Relaxed structures from a DFT study of interstitial Pt in As2Se3 (C2/m)

They can include metastable forms and reference structures, such as a clean host or a free molecule. Learned potentials proposed many of the starting structures, and made any amorphous part.

A periodic cell (20 As, 1 Pt and 30 Se atoms, charge +1, net moment 1 μB), relaxed in DD-RSH-CAM:
51
Lattice="-0.8078 0 9.4708 6.8407 -9.333 0.0162 6.8407 9.333 0.0162" pbc="T T T"
Se 5.093 1.766 0.231
Se 4.838 -5.628 0.337
Se 4.999 -1.988 0.337
Se 5.019 5.575 0.394
Se 11.626 0.027 0.451
As 2.767 1.815 1.149
As 9.555 -3.83 1.33
As 2.698 -1.739 1.307
As 9.393 3.819 1.283
As 9.282 -0.097 1.486
Se 7.121 -7.483 2.639
Se 7.04 -3.961 2.638
Se 7.062 7.599 2.712
Se 7.019 3.89 2.913
Se 6.855 -0.278 2.951
Se 3.4 -3.692 3.12
Se 3.456 -0.043 3.121
Se 3.49 3.741 3.145
Se 10.136 -1.944 3.192
Se 10.296 1.833 3.159
As 8.071 -5.697 4.016
As 1.223 0.054 4.034
As 7.873 -2.132 4.061
As 8.082 5.851 4.138
As 8.35 2.445 4.297
As 5.107 2.337 5.118
As 4.78 -5.731 5.282
As 4.766 -2.086 5.396
As 11.534 0.002 5.416
Pt 7.003 0.833 5.411
As 4.889 5.775 5.458
Se 9.303 3.769 6.102
Se 2.53 -1.9 6.25
Se 2.99 1.81 6.218
Se 9.5 -3.77 6.373
Se 9.285 -0.133 6.389
Se 5.654 -7.509 6.709
Se 5.681 -3.971 6.688
Se 5.962 3.978 6.721
Se 5.763 7.618 6.811
Se 5.87 -0.618 6.977
As 3.464 0.046 8.013
As 3.446 3.739 8.102
As 3.267 -3.704 8.293
As 10.11 -1.926 8.311
As 9.961 1.745 8.327
Se 7.987 -5.661 9.043
Se 1.078 0.044 9.092
Se 7.826 -1.983 9.242
Se 7.702 1.833 9.246
Se 7.794 5.604 9.17

A periodic cell (20 As, 1 Pt and 30 Se atoms), relaxed in DD-RSH-CAM:
51
Lattice="-0.8078 0 9.4708 6.8407 -9.333 0.0162 6.8407 9.333 0.0162" pbc="T T T"
Se 5.064 1.761 0.242
Se 11.804 0.044 0.329
Se 4.856 -5.666 0.37
Se 4.95 -2.01 0.362
Se 5.035 5.578 0.447
As 2.723 1.829 1.139
As 2.655 -1.738 1.318
As 9.568 -3.83 1.382
As 9.194 -0.123 1.396
As 9.411 3.776 1.37
Se 6.946 -0.219 2.453
Se 7.005 -3.942 2.601
Se 7.099 -7.483 2.666
Se 7.049 7.59 2.791
Se 7.037 3.838 2.953
Se 3.419 -3.695 3.13
Se 3.464 -0.033 3.077
Se 3.45 3.719 3.138
Se 10.26 1.799 3.218
Se 10.038 -1.976 3.274
As 7.724 -1.962 3.912
As 8.038 -5.651 4.01
As 1.257 0.061 4.048
As 8.119 5.831 4.2
As 8.328 2.393 4.375
As 4.783 -5.7 5.207
As 5.193 2.291 5.184
As 4.802 -2.027 5.427
As 11.503 0.016 5.359
As 4.856 5.757 5.4
Pt 7.046 0.895 5.706
Se 9.338 3.802 6.076
Se 2.533 -1.902 6.209
Se 3.028 1.812 6.227
Se 9.486 -3.784 6.351
Se 9.3 -0.173 6.43
Se 5.645 -7.493 6.641
Se 5.69 -3.958 6.654
Se 5.969 4.023 6.717
Se 5.788 7.612 6.703
Se 5.842 -0.623 7.121
As 3.44 0.066 8.048
As 3.419 3.77 8.063
As 10.008 1.698 8.304
As 3.251 -3.748 8.354
As 10.222 -1.895 8.374
Se 7.974 -5.651 9.026
Se 1.014 0.028 9.121
Se 7.892 -1.97 9.209
Se 7.781 5.53 9.215
Se 7.708 1.77 9.273

A periodic cell (20 As, 1 Pt and 30 Se atoms, charge -1, net moment 1 μB), relaxed in DD-RSH-CAM:
51
Lattice="-0.8078 0 9.4708 6.8407 -9.333 0.0162 6.8407 9.333 0.0162" pbc="T T T"
Se 5.007 -5.59 0.317
Se 4.97 -1.82 0.311
Se 11.879 -0.01 0.277
Se 4.893 5.556 0.283
Se 4.862 1.827 0.428
As 9.453 -3.759 1.223
As 2.535 -1.856 1.319
As 9.615 0.015 1.291
As 2.568 1.861 1.394
As 9.586 3.697 1.354
Se 6.945 6.952 2.237
Se 6.89 -7.14 2.678
Se 7.077 -3.512 2.828
Se 7.183 -0.009 2.847
Se 7.085 3.58 2.773
Se 10.414 -1.941 3.091
Se 3.355 3.729 3.126
Se 3.38 -3.728 3.178
Se 2.984 -0.031 3.204
Se 10.358 1.885 3.181
Pt 12.657 -0.884 3.784
As 7.942 5.552 3.955
As 7.969 -5.419 4.055
As 8.236 -1.765 4.201
As 0.844 0.512 4.233
As 8.163 1.843 4.15
As 4.895 -5.457 5.393
As 4.812 -1.773 5.412
As 4.797 1.838 5.452
As 4.991 5.527 5.564
As 11.888 -0.089 5.894
Se 9.554 -0.019 6.229
Se 9.531 -3.793 6.264
Se 2.584 -1.858 6.313
Se 2.557 1.911 6.321
Se 9.495 3.789 6.284
Se 5.859 -3.574 6.678
Se 5.906 -7.158 6.789
Se 5.781 0.029 6.79
Se 5.828 3.576 6.824
Se 5.859 7.172 7.11
As 3.323 -3.624 8.141
As 10.162 -1.937 8.207
As 10.239 1.967 8.17
As 3.239 3.634 8.152
As 3.271 -0.042 8.258
Se 7.796 -5.59 9.086
Se 7.907 5.541 9.096
Se 7.857 -1.823 9.17
Se 0.942 -0.04 9.159
Se 7.949 1.848 9.165

A periodic cell (20 As, 1 Pt and 30 Se atoms, charge -2), relaxed in DD-RSH-CAM:
51
Lattice="-0.8078 0 9.4708 6.8407 -9.333 0.0162 6.8407 9.333 0.0162" pbc="T T T"
Se 5.147 -1.867 0.059
Se 4.997 -5.465 0.198
Se 11.904 0.137 0.271
Se 5.015 1.776 0.35
Se 4.963 5.471 0.277
As 2.734 1.925 1.318
As 9.537 3.765 1.252
As 9.614 -3.683 1.375
As 2.678 -1.909 1.435
As 9.663 -0.08 1.445
Se 6.932 -3.769 2.738
Se 10.851 -1.883 2.74
Se 7.269 -0.16 2.816
Se 7.405 7.514 2.801
Se 7.147 -7.452 2.861
Se 7.2 3.632 2.866
Se 3.487 3.797 3.084
Se 3.596 -3.773 3.265
Se 3.631 0.063 3.322
Se 10.428 1.797 3.374
As 8.076 -5.565 4.06
As 8.188 1.798 4.205
As 8.199 5.521 4.247
As 7.56 -2.06 4.341
As 1.461 0.065 4.3
Pt 9.875 -2.783 4.761
As 4.598 -5.651 5.198
As 5.347 5.822 5.173
As 4.704 -1.762 5.27
As 4.709 1.96 5.311
As 11.654 -0.014 5.463
Se 2.472 1.966 6.143
Se 2.46 -1.795 6.218
Se 9.267 3.704 6.187
Se 9.404 -0.035 6.429
Se 5.742 -7.455 6.646
Se 5.696 0.126 6.649
Se 5.491 -3.747 6.716
Se 5.627 3.923 6.703
Se 8.898 -3.688 6.779
Se 5.97 7.535 6.775
As 3.381 -3.666 8.068
As 3.239 3.834 8.068
As 10.118 -1.901 8.151
As 10.147 1.833 8.195
As 3.349 -0.003 8.261
Se 7.933 -1.71 9.235
Se 7.872 1.989 9.158
Se 7.83 -5.7 9.258
Se 1.053 -0.1 9.293
Se 7.744 5.631 9.461

A periodic cell (20 As, 1 Pt and 30 Se atoms, charge +2, net moment 2 μB), relaxed in DD-RSH-CAM:
51
Lattice="-0.8078 0 9.4708 6.8407 -9.333 0.0162 6.8407 9.333 0.0162" pbc="T T T"
Se 5.045 -5.613 0.29
Se 5.044 -1.85 0.287
Se 11.81 0.019 0.327
Se 4.97 1.848 0.305
Se 4.949 5.6 0.467
As 9.401 -3.728 1.162
As 2.772 -1.888 1.281
As 9.492 0.07 1.304
As 2.646 1.806 1.284
As 9.614 3.756 1.298
Se 7.048 -7.429 2.784
Se 7.014 -3.733 2.775
Se 7.037 -0.036 2.778
Se 7.132 3.858 2.785
Se 7.134 7.345 2.798
Se 3.613 -3.737 3.234
Se 10.256 -1.817 3.18
Se 3.418 3.679 3.168
Pt 5.121 5.598 3.158
Se 3.378 0.046 3.275
Se 10.207 1.817 3.286
As 8.018 -5.538 4.129
As 8.012 -1.926 4.123
As 1.144 0.044 4.115
As 7.966 1.827 4.12
As 8.274 5.599 4.196
As 4.814 -5.596 5.378
As 4.807 -1.871 5.374
As 11.664 0.008 5.444
As 4.813 1.856 5.421
As 4.913 5.6 5.612
Se 9.464 -3.73 6.249
Se 2.591 -1.87 6.298
Se 9.437 3.731 6.316
Se 9.439 -0.041 6.369
Se 2.591 1.908 6.35
Se 5.779 -3.734 6.722
Se 5.758 -7.468 6.787
Se 5.75 -0.001 6.784
Se 5.843 3.675 6.832
Se 5.848 7.524 6.835
As 3.369 -3.734 8.099
As 10.158 -1.778 8.188
As 3.38 -0.02 8.167
As 10.223 1.886 8.184
As 3.321 3.646 8.175
Se 7.846 -5.63 9.123
Se 7.845 -1.844 9.116
Se 1.028 -0.062 9.203
Se 7.872 1.928 9.215
Se 7.921 5.599 9.219

A periodic cell (20 As and 30 Se atoms), relaxed in HSE06 with forces of up to 0.12 eV/Å left:
50
Lattice="-0.8078 0 9.4708 6.8407 -9.333 0.0162 6.8407 9.333 0.0162" pbc="T T T"
Se 5.044 5.714 0.212
Se 4.909 -5.617 0.345
Se 11.789 0.034 0.256
Se 4.978 1.882 0.289
Se 4.925 -1.905 0.403
As 9.556 -3.664 1.168
As 2.64 -1.982 1.346
As 9.43 -0.084 1.322
As 2.641 1.713 1.299
As 9.468 3.639 1.334
Se 6.978 3.749 2.748
Se 6.96 7.484 2.695
Se 7.121 -7.407 2.768
Se 7.1 0.025 2.77
Se 7.155 -3.774 2.902
Se 3.343 -0.009 3.132
Se 3.309 -3.688 3.168
Se 10.312 -1.789 3.187
Se 10.236 1.957 3.186
Se 3.556 3.667 3.38
As 1.092 0.014 4.002
As 7.902 5.629 4.047
As 8.136 -1.871 4.143
As 8.038 1.885 4.096
As 8.159 -5.488 4.334
As 4.605 5.23 4.998
As 4.79 1.701 5.436
As 4.827 -5.558 5.452
As 4.888 -1.887 5.516
As 11.694 0.062 5.469
Se 9.356 -3.766 6.105
Se 9.429 0.109 6.219
Se 2.633 -1.823 6.321
Se 9.413 3.83 6.292
Se 2.56 1.81 6.375
Se 5.741 3.635 6.535
Se 5.746 -7.376 6.81
Se 5.822 -3.748 6.826
Se 5.679 7.593 6.845
Se 5.807 -0.054 6.891
As 10.063 1.848 8.134
As 3.279 3.563 8.13
As 3.26 -3.798 8.211
As 10.416 -1.81 8.156
As 3.314 -0.106 8.231
Se 7.886 -5.54 9.123
Se 7.822 5.603 9.142
Se 0.984 0.045 9.181
Se 7.789 1.85 9.165
Se 7.759 -1.89 9.31

A periodic cell (20 As, 1 Pt and 30 Se atoms, charge +2), relaxed in HSE06:
51
Lattice="-0.8078 0 9.4708 6.8407 -9.333 0.0162 6.8407 9.333 0.0162" pbc="T T T"
Se 5.041 5.689 0.228
Se 11.989 0.003 0.27
Se 5.268 -5.661 0.443
Se 5.082 -1.852 0.429
Se 4.676 2.076 0.443
Pt 7.491 -6.62 1.053
As 2.525 1.365 1.068
As 9.594 -3.527 1.233
As 2.791 -2.139 1.219
As 9.535 -0.017 1.28
As 9.752 3.512 1.508
Se 6.969 7.305 2.488
Se 7.168 0.111 2.636
Se 7.169 3.734 2.595
Se 7.181 -3.598 2.95
Se 6.621 -7.591 3.067
Se 10.377 -1.824 3.144
Se 3.096 0.165 3.056
Se 3.415 -3.577 3.255
Se 10.256 1.915 3.392
Se 3.533 3.736 3.419
As 0.868 -0.182 3.89
As 7.952 5.63 3.965
As 8.171 -1.697 4.074
As 7.965 1.92 4.09
As 8.243 -5.195 4.511
As 4.703 5.258 4.958
As 4.965 -5.573 5.373
As 5.035 -1.795 5.373
As 4.805 1.748 5.392
As 11.742 0.001 5.524
Se 9.402 -3.661 6.061
Se 9.512 0.165 6.309
Se 2.574 1.778 6.349
Se 9.602 3.88 6.333
Se 2.803 -1.864 6.415
Se 5.768 3.644 6.506
Se 6.018 -3.63 6.624
Se 5.869 -7.4 6.775
Se 5.911 0.003 6.811
Se 5.749 7.503 6.868
As 3.467 -3.763 8.043
As 3.165 3.602 8.06
As 10.526 -1.786 8.21
As 3.471 -0.187 8.174
As 10.385 1.841 8.201
Se 7.699 -5.204 8.825
Se 1.081 -0.24 8.915
Se 8.084 5.48 9.07
Se 7.826 -1.77 9.325
Se 8.021 1.916 9.265

A periodic cell (20 As, 1 Pt and 30 Se atoms, charge +2), relaxed in r2SCAN+rVV10 with forces of up to 0.16 eV/Å left:
51
Lattice="-0.8078 0 9.4708 6.8407 -9.333 0.0162 6.8407 9.333 0.0162" pbc="T T T"
Se 12.012 0.013 0.299
Se 5.084 5.642 0.257
Se 5.09 -1.868 0.41
Se 4.713 2.041 0.421
Se 5.266 -5.633 0.458
Pt 7.5 -6.595 1.069
As 2.523 1.378 1.064
As 9.593 -3.564 1.238
As 2.757 -2.102 1.214
As 9.53 -0.008 1.266
As 9.71 3.558 1.476
Se 6.95 7.334 2.485
Se 7.13 0.084 2.595
Se 7.125 3.743 2.589
Se 7.189 -3.643 2.914
Se 6.645 -7.559 3.098
Se 10.372 -1.813 3.147
Se 3.109 0.147 3.056
Se 3.39 -3.595 3.252
Se 10.242 1.906 3.363
Se 3.594 3.752 3.412
As 0.872 -0.172 3.937
As 7.921 5.639 3.985
As 8.143 -1.723 4.067
As 7.943 1.895 4.063
As 8.271 -5.264 4.487
As 4.732 5.339 5.005
As 4.966 -5.582 5.371
As 5.044 -1.797 5.399
As 4.832 1.802 5.379
As 11.762 -0.025 5.515
Se 9.39 -3.664 6.085
Se 9.526 0.118 6.344
Se 2.582 1.782 6.321
Se 9.592 3.841 6.332
Se 2.775 -1.857 6.384
Se 5.778 3.693 6.562
Se 6.001 -3.639 6.682
Se 5.888 -7.413 6.793
Se 5.91 0.018 6.844
Se 5.783 7.469 6.865
As 3.449 -3.754 8.045
As 3.204 3.645 8.05
As 10.526 -1.802 8.24
As 3.489 -0.159 8.156
As 10.376 1.841 8.18
Se 7.688 -5.199 8.816
Se 1.054 -0.237 8.914
Se 8.02 5.492 9.07
Se 8.005 1.918 9.22
Se 7.866 -1.793 9.276

A periodic cell (20 As, 1 Pt and 30 Se atoms, charge -2), relaxed in r2SCAN+rVV10 with forces of up to 0.15 eV/Å left:
51
Lattice="-0.8078 0 9.4708 6.8407 -9.333 0.0162 6.8407 9.333 0.0162" pbc="T T T"
Se 5.195 -1.858 0.071
Se 5.027 -5.472 0.229
Se 11.928 0.142 0.285
Se 4.984 5.454 0.298
Se 5.035 1.775 0.386
As 9.519 3.769 1.233
As 2.723 1.922 1.316
As 9.61 -3.701 1.362
As 2.628 -1.907 1.427
As 9.64 -0.062 1.437
Se 6.912 -3.759 2.717
Se 10.842 -1.875 2.731
Se 7.242 -0.144 2.803
Se 7.371 7.519 2.8
Se 7.112 -7.455 2.857
Se 7.175 3.616 2.875
Se 3.471 3.804 3.086
Se 3.602 -3.769 3.253
Se 3.631 0.06 3.32
Se 10.427 1.786 3.385
As 8.038 -5.559 4.057
As 8.173 1.798 4.216
As 7.551 -2.054 4.329
As 1.458 0.084 4.319
As 8.211 5.502 4.266
Pt 9.867 -2.782 4.757
As 4.599 -5.665 5.174
As 5.339 5.818 5.192
As 4.689 -1.746 5.254
As 4.725 1.96 5.297
As 11.696 -0.019 5.464
Se 2.474 1.979 6.131
Se 2.45 -1.797 6.233
Se 9.265 3.703 6.19
Se 9.426 -0.042 6.427
Se 5.774 -7.451 6.649
Se 5.72 0.142 6.64
Se 5.527 -3.754 6.718
Se 5.657 3.904 6.715
Se 8.905 -3.695 6.787
Se 5.992 7.526 6.796
As 3.432 -3.665 8.075
As 3.261 3.822 8.074
As 10.126 -1.885 8.165
As 10.16 1.832 8.2
As 3.37 -0.01 8.281
Se 7.851 1.991 9.12
Se 7.81 -5.711 9.243
Se 7.917 -1.694 9.217
Se 1.024 -0.092 9.263
Se 7.7 5.621 9.449

A periodic cell (20 As, 1 Pt and 30 Se atoms, charge -2), relaxed in HSE06:
51
Lattice="-0.8078 0 9.4708 6.8407 -9.333 0.0162 6.8407 9.333 0.0162" pbc="T T T"
Se 5.169 -1.867 0.042
Se 5.004 1.719 0.191
Se 11.795 0.147 0.3
Se 5.057 5.461 0.259
Se 5.008 -5.493 0.363
As 2.702 1.822 1.217
As 9.578 3.676 1.327
As 9.668 -3.648 1.448
As 2.638 -1.821 1.447
As 9.624 -0.036 1.38
Se 10.85 -1.838 2.73
Se 6.923 0.029 2.745
Se 7.286 -3.566 2.831
Se 7.407 7.418 2.808
Se 7.207 -7.35 2.887
Se 7.137 3.712 2.871
Se 10.309 1.797 3.088
Se 3.615 -3.802 3.336
Se 3.592 0.041 3.273
Se 3.578 3.812 3.377
As 8.062 1.818 4.048
As 8.183 -5.521 4.207
As 1.383 0.101 4.24
As 8.294 5.508 4.323
As 7.545 -1.669 4.364
Pt 9.868 -0.951 4.757
As 12.186 -0.229 5.176
As 4.602 1.941 5.185
As 4.715 -5.704 5.304
As 4.677 -1.989 5.264
As 4.832 5.627 5.457
Se 9.323 3.623 6.14
Se 2.46 -1.942 6.211
Se 2.44 1.905 6.159
Se 9.429 -3.693 6.441
Se 5.688 -3.875 6.627
Se 5.748 3.727 6.635
Se 5.612 -7.661 6.688
Se 5.489 0.017 6.711
Se 8.898 -0.058 6.788
Se 5.983 7.402 6.769
As 10.112 -1.844 8.147
As 3.421 -0.074 8.055
As 10.075 1.755 8.079
As 3.305 3.77 8.19
As 3.347 -3.714 8.28
Se 7.877 -5.74 9.142
Se 7.946 -2.042 9.231
Se 7.841 1.974 9.254
Se 7.888 5.711 9.316
Se 0.884 -0.03 9.462

A periodic cell (20 As, 1 Pt and 30 Se atoms, charge +2), relaxed in DD-RSH-CAM:
51
Lattice="-0.8078 0 9.4708 6.8407 -9.333 0.0162 6.8407 9.333 0.0162" pbc="T T T"
Se 5.051 5.67 0.231
Se 11.997 0.004 0.259
Se 5.249 -5.635 0.434
Se 5.085 -1.858 0.419
Se 4.678 2.069 0.429
Pt 7.488 -6.61 1.056
As 2.524 1.359 1.062
As 9.601 -3.544 1.241
As 2.773 -2.121 1.221
As 9.543 -0.004 1.29
As 9.743 3.54 1.504
Se 6.964 7.302 2.483
Se 7.175 0.095 2.636
Se 7.151 3.729 2.616
Se 7.191 -3.617 2.94
Se 6.611 -7.572 3.078
Se 10.385 -1.825 3.145
Se 3.096 0.147 3.052
Se 3.413 -3.58 3.261
Se 10.259 1.916 3.39
Se 3.559 3.735 3.425
As 0.853 -0.176 3.891
As 7.945 5.627 3.977
As 8.174 -1.72 4.084
As 7.969 1.908 4.098
As 8.25 -5.227 4.508
As 4.71 5.303 4.976
As 4.969 -5.577 5.367
As 5.052 -1.797 5.384
As 4.805 1.775 5.366
As 11.747 -0.006 5.515
Se 9.392 -3.652 6.073
Se 9.512 0.141 6.322
Se 2.576 1.787 6.341
Se 9.601 3.877 6.327
Se 2.805 -1.86 6.4
Se 5.755 3.662 6.522
Se 6.016 -3.641 6.649
Se 5.876 -7.41 6.774
Se 5.902 0.016 6.818
Se 5.75 7.477 6.844
As 3.464 -3.75 8.043
As 3.17 3.627 8.05
As 10.508 -1.794 8.215
As 3.489 -0.176 8.167
As 10.375 1.846 8.188
Se 7.693 -5.194 8.819
Se 1.074 -0.256 8.912
Se 8.072 5.472 9.08
Se 7.846 -1.774 9.325
Se 8.021 1.919 9.264

A periodic cell (20 As, 1 Pt and 30 Se atoms, charge +2), relaxed in r2SCAN+rVV10 with forces of up to 0.16 eV/Å left:
51
Lattice="-0.8078 0 9.4708 6.8407 -9.333 0.0162 6.8407 9.333 0.0162" pbc="T T T"
Se 5.052 5.613 0.24
Se 12.022 -0.005 0.284
Se 5.275 -5.623 0.431
Se 5.116 -1.868 0.391
Se 4.744 2.028 0.405
Pt 7.505 -6.605 1.047
As 2.548 1.369 1.034
As 9.552 -3.575 1.24
As 2.782 -2.095 1.183
As 9.544 0.011 1.312
As 9.674 3.585 1.476
Se 6.981 7.325 2.482
Se 7.173 3.726 2.608
Se 7.16 0.088 2.66
Se 7.198 -3.657 2.931
Se 3.124 0.14 3.036
Se 6.662 -7.566 3.088
Se 10.387 -1.833 3.171
Se 3.423 -3.597 3.264
Se 10.273 1.903 3.4
Se 3.602 3.728 3.429
As 0.891 -0.177 3.932
As 7.961 5.642 3.988
As 8.163 -1.745 4.102
As 7.989 1.891 4.132
As 8.293 -5.286 4.5
As 4.736 5.41 5.059
As 4.913 -5.607 5.349
As 4.752 1.88 5.293
As 5.03 -1.775 5.354
As 11.682 -0.028 5.474
Se 9.365 -3.661 6.117
Se 2.561 1.763 6.313
Se 2.775 -1.865 6.377
Se 9.466 0.098 6.363
Se 9.572 3.837 6.35
Se 5.971 -3.623 6.639
Se 5.758 3.702 6.557
Se 5.852 -7.449 6.754
Se 5.879 0.026 6.807
Se 5.741 7.445 6.812
As 3.506 -3.733 8.057
As 3.529 -0.131 8.092
As 3.243 3.689 8.082
As 10.469 -1.789 8.231
As 10.384 1.869 8.208
Se 7.699 -5.181 8.827
Se 1.065 -0.265 8.909
Se 8.04 5.461 9.099
Se 7.848 -1.773 9.317
Se 7.979 1.91 9.261

A periodic cell (20 As, 1 Pt and 30 Se atoms, charge -2), relaxed in DD-RSH-CAM with forces of up to 0.11 eV/Å left:
51
Lattice="-0.8078 0 9.4708 6.8407 -9.333 0.0162 6.8407 9.333 0.0162" pbc="T T T"
Se 5.156 -1.865 0.063
Se 5.006 1.739 0.194
Se 11.801 0.126 0.29
Se 5.07 5.463 0.254
Se 5.022 -5.502 0.352
As 2.699 1.822 1.229
As 9.579 3.673 1.325
As 9.668 -3.651 1.434
As 2.675 -1.821 1.43
As 9.614 -0.043 1.374
Se 10.864 -1.845 2.729
Se 6.931 0.033 2.732
Se 7.29 -3.582 2.822
Se 7.416 7.413 2.804
Se 7.211 -7.358 2.869
Se 7.157 3.718 2.857
Se 10.317 1.806 3.102
Se 3.625 -3.794 3.315
Se 3.601 0.031 3.27
Se 3.574 3.807 3.353
As 8.066 1.829 4.065
As 8.183 -5.538 4.223
As 1.367 0.082 4.23
As 7.544 -1.673 4.35
As 8.304 5.53 4.329
Pt 9.875 -0.949 4.763
As 12.204 -0.222 5.181
As 4.595 1.923 5.184
As 4.713 -5.685 5.293
As 4.696 -1.975 5.272
As 4.821 5.61 5.448
Se 2.454 -1.928 6.215
Se 2.431 1.892 6.176
Se 9.325 3.63 6.163
Se 9.411 -3.697 6.426
Se 5.689 -3.866 6.647
Se 5.607 -7.646 6.694
Se 5.479 0.021 6.714
Se 5.738 3.717 6.651
Se 8.88 -0.052 6.794
Se 5.969 7.399 6.776
As 3.384 -0.069 8.075
As 10.075 1.764 8.093
As 10.118 -1.84 8.152
As 3.306 3.769 8.183
As 3.348 -3.72 8.266
Se 7.868 -5.728 9.156
Se 7.934 -2.019 9.238
Se 7.822 1.965 9.258
Se 7.887 5.696 9.316
Se 0.894 -0.035 9.439

A periodic cell (20 As, 1 Pt and 30 Se atoms, charge -2), relaxed in r2SCAN+rVV10:
51
Lattice="-0.8078 0 9.4708 6.8407 -9.333 0.0162 6.8407 9.333 0.0162" pbc="T T T"
Se 5.142 -1.864 0.114
Se 5.01 1.76 0.226
Se 11.823 0.115 0.296
Se 5.077 5.47 0.259
Se 5.04 -5.526 0.366
As 2.689 1.83 1.232
As 9.573 3.665 1.34
As 9.642 -3.673 1.43
As 2.691 -1.833 1.422
As 9.608 -0.049 1.372
Se 10.86 -1.866 2.733
Se 6.927 0.023 2.705
Se 7.25 -3.594 2.799
Se 7.127 3.734 2.841
Se 7.368 7.409 2.792
Se 7.165 -7.374 2.852
Se 10.314 1.807 3.128
Se 3.605 0.026 3.238
Se 3.638 -3.782 3.298
Se 3.558 3.788 3.333
As 8.039 1.835 4.049
As 8.157 -5.545 4.2
As 1.349 0.066 4.201
As 7.557 -1.678 4.333
As 8.304 5.555 4.302
Pt 9.883 -0.95 4.759
As 12.201 -0.217 5.203
As 4.597 1.9 5.21
As 4.741 -5.679 5.314
As 4.72 -1.956 5.302
As 4.844 5.612 5.454
Se 2.455 -1.924 6.242
Se 2.42 1.88 6.194
Se 9.345 3.649 6.185
Se 9.415 -3.7 6.402
Se 5.649 -7.631 6.723
Se 5.731 -3.851 6.665
Se 5.528 0.026 6.731
Se 5.753 3.706 6.665
Se 8.891 -0.032 6.779
Se 5.974 7.406 6.807
As 3.372 -0.056 8.086
As 10.104 1.783 8.097
As 10.118 -1.831 8.155
As 3.302 3.778 8.175
As 3.354 -3.729 8.263
Se 7.84 -5.71 9.14
Se 7.91 -2.007 9.235
Se 7.815 1.958 9.252
Se 7.882 5.674 9.282
Se 0.906 -0.037 9.39

A periodic cell (20 As, 1 Pt and 30 Se atoms, charge +3, net moment 1 μB), relaxed in r2SCAN+rVV10:
51
Lattice="-0.8078 0 9.4708 6.8407 -9.333 0.0162 6.8407 9.333 0.0162" pbc="T T T"
Se 5.015 -5.518 0.323
Se 4.953 -1.861 0.288
Se 5.011 1.786 0.325
Se 11.881 0.04 0.436
Se 5.038 5.561 0.42
As 9.569 -3.866 1.347
As 9.575 0.131 1.343
As 2.617 1.832 1.316
As 9.459 3.768 1.332
As 2.625 -1.865 1.408
Se 7.08 -7.439 2.744
Se 7.082 3.709 2.732
Se 6.984 -3.737 2.774
Se 6.981 0.007 2.773
Se 7.068 7.467 2.772
Se 10.262 1.799 3.138
Se 3.423 3.8 3.12
Se 3.413 -3.735 3.196
Se 3.41 0.003 3.194
Se 10.301 -1.868 3.377
As 7.997 -1.866 3.958
As 8.035 -5.613 4.13
As 1.192 0.002 4.126
As 8.028 1.878 4.122
As 8.033 5.598 4.137
As 4.581 -1.863 5.296
As 4.924 -5.667 5.385
As 11.715 -0.083 5.415
As 4.926 1.93 5.394
As 4.898 5.669 5.408
Se 2.661 1.942 6.201
Se 9.507 3.662 6.223
Se 2.414 -1.866 6.267
Se 9.472 -3.776 6.384
Pt 7.754 -1.87 6.365
Se 9.45 0.044 6.384
Se 5.756 -3.588 6.727
Se 5.749 -0.134 6.734
Se 5.851 -7.492 6.767
Se 5.861 3.749 6.78
Se 5.898 7.467 6.758
As 3.252 -3.695 8.221
As 3.253 -0.035 8.22
As 10.245 1.95 8.232
As 3.398 3.653 8.212
As 10.34 -1.872 8.381
Se 7.904 -1.87 8.917
Se 7.886 -5.604 9.207
Se 0.951 0.014 9.182
Se 7.889 1.871 9.209
Se 7.794 5.584 9.196

A periodic cell (20 As, 1 Pt and 30 Se atoms, charge +3, net moment 1 μB), relaxed in r2SCAN+rVV10:
51
Lattice="-0.8078 0 9.4708 6.8407 -9.333 0.0162 6.8407 9.333 0.0162" pbc="T T T"
Se 4.986 -1.861 0.293
Se 11.827 -0.002 0.314
Se 5.078 1.851 0.308
Se 5.083 5.616 0.305
Se 4.969 -5.597 0.585
As 9.374 3.732 1.137
As 9.623 -3.77 1.282
As 2.631 -1.784 1.274
As 9.473 -0.081 1.288
As 2.779 1.902 1.268
Se 7.015 0.019 2.723
Se 6.976 3.733 2.746
Se 7.02 7.445 2.736
Se 7.12 -7.319 2.771
Se 7.122 -3.865 2.775
Pt 5.119 -5.601 3.138
Se 3.417 -3.693 3.121
Se 10.248 1.821 3.132
Se 3.619 3.732 3.221
Se 10.211 -1.791 3.302
Se 3.368 -0.071 3.282
As 7.949 -1.8 4.113
As 1.108 -0.064 4.099
As 7.981 1.936 4.095
As 7.994 5.519 4.103
As 8.292 -5.598 4.208
As 4.844 -1.857 5.379
As 11.68 -0.015 5.392
As 4.842 1.866 5.366
As 4.84 5.602 5.363
As 4.876 -5.602 5.544
Se 9.413 3.733 6.142
Se 9.463 -3.73 6.31
Se 2.621 1.867 6.29
Se 2.611 -1.933 6.365
Se 9.451 0.067 6.384
Se 5.89 -7.474 6.729
Se 5.892 -3.73 6.729
Se 5.806 3.734 6.732
Se 5.791 -0.025 6.768
Se 5.794 7.493 6.763
As 3.408 3.735 8.08
As 3.3 -3.602 8.158
As 10.258 -1.901 8.188
As 3.413 0.036 8.171
As 10.145 1.734 8.174
Se 7.835 1.826 9.084
Se 7.834 5.64 9.082
Se 7.921 -5.6 9.216
Se 7.864 -1.95 9.178
Se 1.017 0.079 9.165
